{"formula": "Ga5InP6", "sg": "Cm", "xc": "GFN1-xTB (tight binding)", "remark": "without LO-TO splitting", "ω_max(Γ) [cm^-1]": 351}
{"formula": "AlSb", "sg": "Cmcm", "case": "-3% uniaxial strain along [010]", "xc": "DFT-PBEsol", "remark": "without LO-TO splitting", "ω_max(Γ) [cm^-1]": 236, "experimental value": "unstrained AlSb (F-43m): highest zone-centre phonon 319 cm⁻¹ (infrared reststrahlen reflectivity)"}